- Rb6K2Na3InAl4F24 in R3m: DFT-r2SCAN modulus of rigidity 23 GPa, tensile modulus 60 GPa
- NiBe3 in Fm-3m: DFT-r2SCAN modulus of rigidity 88 GPa, tensile modulus 222 GPa
- HfZrGe2SbTe in P4/nmm: r2SCAN+rVV10 modulus of rigidity 55 GPa, tensile modulus 128 GPa
- Li2InGaTe2Se2 in C2: r2SCAN+rVV10 modulus of rigidity 15 GPa, tensile modulus 40 GPa
- Zr3Ge5 in Cmcm: DFT-r2SCAN modulus of rigidity 78 GPa, tensile modulus 192 GPa
- Hf8Ti8C7N8 in R-3m: DFT-PBEsol modulus of rigidity 180 GPa, tensile modulus 437 GPa
- CsZr12Sb8N8 in R-3m: DFT-r2SCAN modulus of rigidity 19 GPa, tensile modulus 51 GPa
- Mg3In2Cl8 in P63/mmc: r2SCAN+rVV10 modulus of rigidity 11 GPa, tensile modulus 30 GPa
- Sc2TaC3 in P-3m1: DFT-r2SCAN modulus of rigidity 137 GPa, tensile modulus 337 GPa
- Ba4Au2Br in R-3m: r2SCAN+rVV10 modulus of rigidity 6 GPa, tensile modulus 16 GPa
- Sc2Sn3Cl12 in Pm: r2SCAN+rVV10 modulus of rigidity 6 GPa, tensile modulus 16 GPa
- Ag2Hg2SiSe3S2 in P21: DFT-r2SCAN modulus of rigidity 13 GPa, tensile modulus 37 GPa
- Ba6Sr4La2Cu3O6N6 in Immm: DFT-PBEsol modulus of rigidity 36 GPa, tensile modulus 94 GPa
- MoSiO5 in Pnma: r2SCAN+U+rVV10 modulus of rigidity 38 GPa, tensile modulus 92 GPa
- Ti3SnN2 in P6_3/mmc: DFT-r2SCAN modulus of rigidity 101 GPa, tensile modulus 257 GPa
- BaCu2P4 in Fddd: DFT-r2SCAN modulus of rigidity 46 GPa, tensile modulus 116 GPa
- Hf2GeC in P6_3/mmc: DFT-r2SCAN modulus of rigidity 103 GPa, tensile modulus 257 GPa
- NbPt12Ga3 in P4/mmm: DFT-r2SCAN modulus of rigidity 84 GPa, tensile modulus 226 GPa
- WS2 (tungsten disulphide) in P31m: r2SCAN+D4 modulus of rigidity 34 GPa, tensile modulus 83 GPa [observed: WS2 (P63/mmc): Young's modulus 302.4 GPa (monolayer)]
- HfTi4N5 in R-3m: DFT-r2SCAN modulus of rigidity 180 GPa, tensile modulus 444 GPa [observed: Ti0.8Hf0.2N (alloy, Fm-3m): Young's modulus 447 GPa (film, Berkovich nanoindentation)]
- CdAl3SnAs5 in P1: r2SCAN+rVV10 modulus of rigidity 36 GPa, tensile modulus 92 GPa
- LiLaBi4O12 in P2_1/m: r2SCAN+rVV10 modulus of rigidity 34 GPa, tensile modulus 88 GPa
- LaAlBr6 in Pnna: DFT-r2SCAN modulus of rigidity 3 GPa, tensile modulus 8 GPa
- Cd14TiTe16 in P-42_1m: r2SCAN+rVV10 modulus of rigidity 12 GPa, tensile modulus 33 GPa